ThV2O6(SeO3) (Pbcm): theory against experiment

Volume. In the lab it is 13.62 Å³/atom (100 K, diffraction). Calculations give 13.73 Å³/atom with DFT (r2SCAN).